Simulation summary

crystal, symmetry, system, theory, remark, theoretical minimum vertical band gap [eV], experiment
ordered Mg₀.₅Zn₀.₅O, No. 187, "+1.6% strain along [0001], no Poisson relaxation", PBEsol+D3(BJ), -, 1.923, "Mg0.5Zn0.5O (alloy, P63mc): band gap = 4.5 eV (film)"
SrAl₂HfO₆, No. 123, -, PBE0@PBE, -, 5.379, -
3C-SiC, F-43m, "+1% biaxial strain in the (001) plane, other dimensions held", DFT (PBE), -, 4.514, "unstrained SiC (cubic, F-43m): smallest direct gap = 6.0 eV (300 K)"
ordered In₀.₅Ga₀.₂₅Al₀.₂₅N, No. 156, -, HSEsol, -, 1.541, -
AsSbSeTe₂, No. 160, -, HSE06@PBE, "doubtful: the step to a band edge, which was taken from another method's bands, may not hold here", 0.252, -
ordered SrZr₀.₅Ti₀.₅O₃, No. 99, -, RPBE, -, 2.382, -
Sc₂InN₃, No. 164, -, DFT-LDA, -, 2.026, -
PbGe₂Te₃, No. 71, -, DFT (PBEsol), -, 0.398, -
ordered Ge₀.₂₅Si₀.₇₅C, No. 156, at a pressure of 5 GPa, DFT (PBE), -, 2.680, -
strontium magnesium fluoride (SrMgF₄), No. 31, -, HSE06@PBE, -, 8.218, -
spinel MgRh₂O₄, -, -, r2SCAN meta-GGA, -, 1.546, -
β-Si3N4, P63/m, at 10 GPa, HSE06@PBE, -, 6.198, "Si3N4 (cubic spinel, Fd-3m) at ambient pressure: band gap = 4.8 eV (powder, soft X-ray absorption and emission spectroscopy)"
TiSi₃O₈, No. 156, "biaxial ε_∥ = +1.5%, (101̄0) plane", DFT-LDA, -, 4.112, -
ordered Ge₀.₅Si₂.₅N₄, No. 6, "biaxial ε_∥ = -1.5%, (100) plane", HSE06@PBE, -, 6.086, -
Sr2SnS4, Ama2, "+2.4% biaxial strain in the (010) plane, other dimensions held", HSE06@PBE, -, 3.414, -
boron nitride (BN), No. 42, "biaxial ε_∥ = +4.5%, (010) plane", mBJ, -, 5.970, "BN (hexagonal (h-BN), P63/mmc): smallest direct gap = 6.4 eV (film, 300 K, photocurrent spectroscopy)"
potassium niobate (KNbO₃), No. 221, -, GW (G0W0 from PBEsol), -, 3.294, -
ordered AlP₀.₅As₀.₅, No. 115, +1% [110] uniaxial strain, DFT (PBEsol), -, 1.286, -
RuTe2, Pa-3, at 6 GPa, HSEsol, -, 0.947, -
ordered Cd₀.₅Zn₀.₅SnO₃, No. 146, -1.5% [112̄0] uniaxial strain, GLLB-SC, -, 3.188, -
GeSi₅, No. 51, -, HSE06@PBE, -, 1.271, -
RbAuO2, Cmcm, +2.4% biaxial strain in the (001) plane, HSE06@PBE, -, 3.859, -
yttrium tantalate (YTaO₄), No. 115, -, r2SCAN meta-GGA, -, 3.338, "YTaO4 (C2/c): optical gap = 5.0 eV (single crystal, absorption edge from Tauc plots of polarized transmittance)"
Zr₂TiGeO₈, No. 8, "biaxial ε_∥ = +1%, (100) plane", DFT-LDA, -, 3.493, -
ordered HfGe₀.₅Si₀.₅O₄, No. 82, -, DFT (PBE), -, 4.744, -
rock-salt barium telluride, -, -, DFT (PBE), -, 1.981, -
LuTa₃O₉, No. 11, "biaxial ε_∥ = -0.75%, (100) plane", HSE06@PBE, -, 5.489, -
ordered In₀.₅Ga₀.₃₇₅Al₀.₁₂₅N, No. 6, "biaxial ε_∥ = +2%, (001) plane", HSE06@PBE, -, 1.462, -
Ge₂As₂Te₅, No. 164, -, GW (G0W0 from PBEsol), -, 0.433, -
scandium arsenate (ScAsO₄), No. 82, -, PBE0, -, 7.160, -
BaPbHf₂O₆, No. 25, +1.6% [001] uniaxial strain, SCAN, -, 4.210, -
α-gallium nitride, -, "biaxial ε_∥ = +3.6%, (0001) plane", GW (G0W0 from LDA), -, 2.343, unstrained GaN (P63mc): band gap = 3.34 eV